DFT results

lanthanum cerium terbium nitride (La4Ce3TbN8) (#166) by HSE06 (remark: 4f moments left out) => largest sphere-integrated Ce moment magnitude 0.80 μB
cerium titanium sulfide (Ce8TiS17) (#12) by HSE06 => largest sphere-integrated Ce moment magnitude 0.81 μB, largest sphere-integrated S moment magnitude 0.14 μB
cerium uranium oxide (Ce2UO6) (#164) by HSE06 => largest sphere-integrated U moment magnitude 0.87 μB, largest sphere-integrated Ce moment magnitude 0.50 μB
sodium yttrium titanium sulfide (Na2YTiS4) (#10) by HSE06 => largest sphere-integrated Ti moment magnitude 0.85 μB
strontium magnesium vanadium fluoride (SrMg2VF8) (#65) by HSE06 => largest sphere-integrated V moment magnitude 2.28 μB
CuO5Se (#19) by HSE06 => largest sphere-integrated Cu moment magnitude 0.63 μB, largest sphere-integrated O moment magnitude 0.59 μB
calcium nickel ruthenium oxide (Ca2NiRuO6) (#12) by HSE06 => largest sphere-integrated Ni moment magnitude 1.69 μB, largest sphere-integrated Ru moment magnitude 1.14 μB, largest sphere-integrated O moment magnitude 0.13 μB
promethium osmium oxide (Pm3Os2O10) (#12) by HSE06 (remark: 4f moments left out) => largest sphere-integrated Os moment magnitude 0.68 μB
cesium mercury aluminum iodide (CsHgAl2I8) (#147) by HSE06 => largest sphere-integrated Hg moment magnitude 0.38 μB
potassium cobalt chromium fluoride (KCoCrF6) (#2) by HSE06 => largest sphere-integrated Co moment magnitude 2.64 μB, largest sphere-integrated Cr moment magnitude 2.42 μB
iron tin bromide (Fe2SnBr8) (#12) by HSE06 => largest sphere-integrated Fe moment magnitude 3.88 μB, largest sphere-integrated Br moment magnitude 0.17 μB
lithium iron rhodium oxide (Li3FeRhO5) (#2) by HSE06 => largest sphere-integrated Fe moment magnitude 3.98 μB, largest sphere-integrated Rh moment magnitude 0.56 μB, largest sphere-integrated O moment magnitude 0.20 μB
sodium manganese gallium fluoride (Na2MnGaF8) (#65) by HSE06 => largest sphere-integrated Mn moment magnitude 3.25 μB
CaNiSbO(PO4)2 (Pnma) by HSE06 => largest sphere-integrated Ni moment magnitude 1.75 μB, largest sphere-integrated O moment magnitude 0.14 μB, largest sphere-integrated Sb moment magnitude 0.12 μB
magnesium titanium selenide (MgTi2Se4) (#12) by HSE06 => largest sphere-integrated Ti moment magnitude 0.83 μB
AuGeTeO6 (#15) by HSE06 => largest sphere-integrated Au moment magnitude 0.55 μB
orthorhombic CaVO3 (Pnma) by HSE06 => largest sphere-integrated V moment magnitude 0.76 μB
UTiI6 (C2/m) by HSE06 => largest sphere-integrated U moment magnitude 2.19 μB, largest sphere-integrated Ti moment magnitude 1.50 μB
francium uranium fluoride (Fr3UF7) (#8) by HSE06 => largest sphere-integrated U moment magnitude 1.67 μB
nickel rhodium selenide (Ni5RhSe8) (#216) by HSE06 => largest sphere-integrated Ni moment magnitude 1.18 μB, largest sphere-integrated Rh moment magnitude 1.05 μB, largest sphere-integrated Se moment magnitude 0.10 μB
Pb2Cu10O4(SeO3)4Cl7 (Cm) by HSE06 => largest sphere-integrated Cu moment magnitude 0.74 μB, largest sphere-integrated O moment magnitude 0.19 μB
MnKCl2F (#123) by HSE06 => largest sphere-integrated Mn moment magnitude 4.13 μB
cobalt palladium silicide (Co2PdSi2) (#127) by HSE06 => largest sphere-integrated Co moment magnitude 0.89 μB
4H-BaMnO3 (P63/mmc) by HSE06 => largest sphere-integrated Mn moment magnitude 2.60 μB; vs experimental value: BaMnO3 (P63cm): ordered moment = 1.31 μB (for Mn, at 1.7 K, by neutron diffraction, on a powder)
cerium americium oxide (CeAm2O4) (#55) by HSE06 => largest sphere-integrated Am moment magnitude 5.72 μB, largest sphere-integrated Ce moment magnitude 0.94 μB
VNaS2F2 (#11) by HSE06 => largest sphere-integrated V moment magnitude 1.02 μB
Y2CoPdO6 (P21/c) by HSE06 => largest sphere-integrated Co moment magnitude 2.55 μB
nickel tungsten selenide (Ni2WSe4) (#121) by HSE06 => largest sphere-integrated Ni moment magnitude 0.89 μB
Na3MnBO7P (#11) by HSE06 => largest sphere-integrated Mn moment magnitude 3.42 μB
lithium manganese gallium fluoride (LiMnGaF6) (#163) by HSE06 => largest sphere-integrated Mn moment magnitude 4.32 μB
CdMnC2O6 (#148) by HSE06 => largest sphere-integrated Mn moment magnitude 4.31 μB
bismuth manganese chromium oxide (BiMnCrO6) (#102) by HSE06 => largest sphere-integrated Mn moment magnitude 2.62 μB, largest sphere-integrated Cr moment magnitude 2.41 μB